DFT results

crystal; symmetry; system; method; remark; result; experiment
TiSnBa2O6; Amm2, No. 38; +1% biaxial (001) strain at constant perpendicular cell length; GW (G₀W₀@PBE); -; computed band gap 3.51 eV; -
YC6; P63/mmc, No. 194; -; MACE-MPA-0 (machine-learned potential); without LO-TO splitting; highest zone-center phonon frequency 1038 cm⁻¹; -
Cd2SeTe; P-4m2, No. 115; -; DFT-PBEsol; -; volume 31.1 Å³ per atom; -
AuHf2; I4/mmm, No. 139; (001) in-plane biaxial strain of +1.5%; DFT-PBE; -; volume 20.8 Å³ per atom; unstrained AuHf2 (I4/mmm): volume 20.19 Å³/atom (diffraction)
Zr2Te3; R-3, No. 148; uniaxially strained by +0.5% along [0001]; DFT-PBEsol; -; "density of states within about 0.2 eV of the Fermi level 0.473 states/eV per atom; energy relative to the unstrained cell 0.064 meV/atom; uniaxial stress, positive in tension 0.305 GPa"; -
InYN2; Cmmm, No. 65; -; DFT (LDA); doubtful: it includes the strain energy of another functional's geometry; formation energy -1.09 eV per atom; -
W2Nb2Si3Ge; Pmm2; -; PET-OMAD-S (machine-learned potential); -; formation energy -0.24 eV per atom; -
AlNi; P213, No. 198; same cell size and shape as PtAl; EAM (force field); without LO-TO splitting; highest zone-center phonon frequency 273 cm⁻¹; -
Si6C4SnGe; P1, No. 1; (001) in-plane biaxial strain of +0.5%; DFT-PBEsol; doubtful: it relaxed to a cell whose proportions differ from the given one's by over 8%; computed band gap 0.00 eV; -
Ga3B2P3Sb2; R3m, No. 160; -; PET-OMAD-S (machine-learned potential); -; bulk modulus 83 GPa; -
WS2; -; sheet, +0.5% uniaxial strain along a shortest lattice vector; DFT-PBE; -; electron affinity 3.91 eV; -
In6As3SbP2; P31m, No. 157; uniaxially strained by -3% along [0001]; PET-OMAD-S+D3(BJ) (machine-learned potential); -; "energy relative to the unstrained cell 7.161 meV/atom; uniaxial stress, positive in tension -2.789 GPa"; -
B2NP; P3m1, No. 156; -; PBE+D3(BJ); -; density of states within about 0.2 eV of the Fermi level 0.145 states/eV per atom; -
fcc Ni; -; -; DFT-PBEsol; -; volume 10.4 Å³ per atom; volume 10.94 Å³/atom (diffraction)
MoTi; Cmmm, No. 65; uniaxially strained by -0.8% along [010]; DFT-PBE; -; "lattice constant a 3.184 Å; lattice constant b 4.629 Å; lattice constant c 4.318 Å; density 7.504 g/cm³; mean distance to the nearest neighbour 2.682 Å; shortest distance from Mo to its first shell of neighbours 2.682 Å"; -
K2NiF4-type ZrSr2O4; -; uniaxially strained by +1% along [110]; TPSS; -; computed band gap 3.36 eV; -